First-principles data

[r²SCAN] yttrium indium oxide Y₆In₃O [Cmc2₁]: largest atomic moment = 0.19 μB, magnetisation = 0.00 T, size of the spin polarisation at Fermi level = 0.00 %, lead of parallel spins over the best other order = -5 meV per magnetic atom
[HSE06] rubidium cobalt palladium sulfide Rb₂CoPd₂S₄ [C2/m]: largest atomic moment = 1.07 μB, magnetisation = 0.00 T, lead of parallel spins over the best other order = -1 meV per magnetic atom
[r2SCAN+U] γ-WFe₂O₆: largest atomic moment = 3.96 μB, magnetisation = 0.00 T
[r²SCAN] Hf-Fe compound Hf₂Fe₇ [C2/m]: largest atomic moment = 2.71 μB, magnetisation = 1.48 T, size of the spin polarisation at Fermi level = 14 %, lead of parallel spins over the best other order = 79 meV per magnetic atom
[r²SCAN] Pr2Co3RuSi4 [P-4m2] (remark: 4f moments left out; the magnetic order is undecided): largest atomic moment = 0.84 μB, magnetisation = 0.00 T, size of the spin polarisation at Fermi level = 0.00 %, lead of parallel spins over the best other order = -4 meV per magnetic atom
[r2SCAN+U] barium chromium fluoride BaCrF₇ [P2₁/c] (remark: the magnetic order is undecided): largest atomic moment = 1.29 μB, magnetisation = 0.18 T, size of the spin polarisation at Fermi level = 100 %, lead of parallel spins over the best other order = 1 meV per magnetic atom
[r2SCAN+U] titanium oxide Ti₄O₅ [I4/m]: largest atomic moment = 0.88 μB, magnetisation = 0.00 T, lead of parallel spins over the best other order = -221 meV per magnetic atom
[r²SCAN] monoclinic iron orthoniobate [P2/c]: largest atomic moment = 3.88 μB, magnetisation = 0.00 T, lead of parallel spins over the best other order = -29 meV per magnetic atom
[GGA-PBEsol] lanthanum titanium germanide LaTiGe [P4/nmm] (remark: the magnetic order is undecided): largest atomic moment = 0.15 μB, magnetisation = 0.03 T, size of the spin polarisation at Fermi level = 13 %, lead of parallel spins over the best other order = 1 meV per magnetic atom
[HSE06] calcium vanadium oxide CaV₄O₉ [P4/n]: largest atomic moment = 0.69 μB, magnetisation = 0.00 T, lead of parallel spins over the best other order = -8 meV per magnetic atom
[r²SCAN] B2 MnZn [Pm-3m]: largest atomic moment = 3.83 μB, magnetisation = 0.00 T, size of the spin polarisation at Fermi level = 0.00 %, lead of parallel spins over the best other order = -25 meV per magnetic atom; vs measured: Mn0.50Zn0.50 (alloy, β1, CsCl type, Pm-3m): ordered moment = 3.4 μB (for Mn, canted, total Mn moment, neutron diffraction)
[r²SCAN] hafnium tungsten oxide HfWO₄ [Cmmm] (remark: the magnetic order is undecided): largest atomic moment = 0.93 μB, magnetisation = 0.00 T, lead of parallel spins over the best other order = -3 meV per magnetic atom
[r²SCAN] Tm-Mn-Sn compound TmMn₆Sn₆ [P6/mmm] (remark: 4f moments left out): largest atomic moment = 3.62 μB, magnetisation = 0.00 T, size of the spin polarisation at Fermi level = 0.00 %, lead of parallel spins over the best other order = -6 meV per magnetic atom
[r2SCAN+U] magnesium nickel manganese oxide Mg₃Ni₃MnO₈ [R3̄m]: largest atomic moment = 2.66 μB, magnetisation = 0.24 T, lead of parallel spins over the best other order = -10 meV per magnetic atom
[r2SCAN+U] MnLi₂B₅O₁₀ [P2₁/c] (remark: the magnetic order is undecided): largest atomic moment = 3.21 μB, magnetisation = 0.00 T, lead of parallel spins over the best other order = -1 meV per magnetic atom
[r2SCAN+U] copper iron oxide Cu₆FeO₈ [Fm3̄m] (remark: the magnetic order is undecided): largest atomic moment = 4.08 μB, magnetisation = 0.25 T, size of the spin polarisation at Fermi level = 68 %, lead of parallel spins over the best other order = -37 meV per magnetic atom
[r2SCAN+U+rVV10] Na4CuO3 [Cc] (remark: the magnetic order is undecided): largest atomic moment = 0.59 μB, magnetisation = 0.10 T, lead of parallel spins over the best other order = 0.0 meV per magnetic atom
[HSE06] La5V2O12 [C2/m] (remark: the magnetic order is undecided): largest atomic moment = 0.42 μB, magnetisation = 0.00 T, lead of parallel spins over the best other order = 0.0 meV per magnetic atom
[r2SCAN+U] barium neodymium nickel oxide BaNd₂NiO₅ [Immm] (remark: 4f moments left out): largest atomic moment = 1.62 μB, magnetisation = 0.00 T, lead of parallel spins over the best other order = -52 meV per magnetic atom
[r²SCAN] Y-Fe-Al compound YFe₄Al₈ [I4/mmm]: largest atomic moment = 2.01 μB, magnetisation = 0.43 T, size of the spin polarisation at Fermi level = 44.6 %, lead of parallel spins over the best other order = 5 meV per magnetic atom
[r²SCAN] silver cadmium fluoride Ag₆CdF₁₂ [R3̄]: largest atomic moment = 0.41 μB, magnetisation = 0.16 T, size of the spin polarisation at Fermi level = 100 %, lead of parallel spins over the best other order = 7 meV per magnetic atom
[r2SCAN+U] barium manganese oxide Ba₄Mn₃O₁₀ [Cmce]: largest atomic moment = 2.55 μB, magnetisation = 0.00 T, lead of parallel spins over the best other order = -20 meV per magnetic atom; vs measured: ordered moment = 2.23 μB (orthorhombic, zigzag chains of face-sharing trimers, powder, for Mn, neutron diffraction)
[r2SCAN+U] orthorhombic chromium orthovanadate: largest atomic moment = 2.38 μB, magnetisation = 0.00 T, lead of parallel spins over the best other order = -7.6 meV per magnetic atom; vs measured: ordered moment = 2.1 μB (for Cr, 4.2 K)
[r2SCAN+U] NbV2O6 [P1]: largest atomic moment = 1.45 μB, magnetisation = 0.00 T, lead of parallel spins over the best other order = -4 meV per magnetic atom
[r²SCAN] cobalt tin boride Co₃SnB [Pm3̄m]: largest atomic moment = 1.01 μB, magnetisation = 0.57 T, size of the spin polarisation at Fermi level = 14 %, lead of parallel spins over the best other order = 18 meV per magnetic atom
[r²SCAN] Ni4Ta2O9 [P-3c1]: largest atomic moment = 1.63 μB, magnetisation = 0.00 T, lead of parallel spins over the best other order = -13 meV per magnetic atom
[HSE06] lithium manganese vanadium oxide Li₂MnV₃O₈ [R3]: largest atomic moment = 4.01 μB, magnetisation = 0.00 T, lead of parallel spins over the best other order = -3 meV per magnetic atom
[r²SCAN] chromium zirconium nitride CrZrN₂ [Pnma]: largest atomic moment = 2.20 μB, magnetisation = 0.00 T, size of the spin polarisation at Fermi level = 0.00 %, lead of parallel spins over the best other order = -249 meV per magnetic atom
[r²SCAN] Ni-Rh compound Ni₃Rh₁₃ [Amm2]: largest atomic moment = 0.96 μB, magnetisation = 0.00 T, size of the spin polarisation at Fermi level = 0.00 %, lead of parallel spins over the best other order = -4 meV per magnetic atom
[r²SCAN] sodium chromium sulfide NaCr₂S₄ [P2/m]: largest atomic moment = 2.65 μB, magnetisation = 0.42 T, size of the spin polarisation at Fermi level = 86 %, lead of parallel spins over the best other order = 5 meV per magnetic atom
[r²SCAN] Zr2Fe3Ge [P63/mmc]: largest atomic moment = 2.34 μB, magnetisation = 0.59 T, size of the spin polarisation at Fermi level = 29 %, lead of parallel spins over the best other order = 9 meV per magnetic atom
[r2SCAN+U] Mn2VO3(PO4) [Cm]: largest atomic moment = 4.13 μB, magnetisation = 0.88 T, lead of parallel spins over the best other order = 2 meV per magnetic atom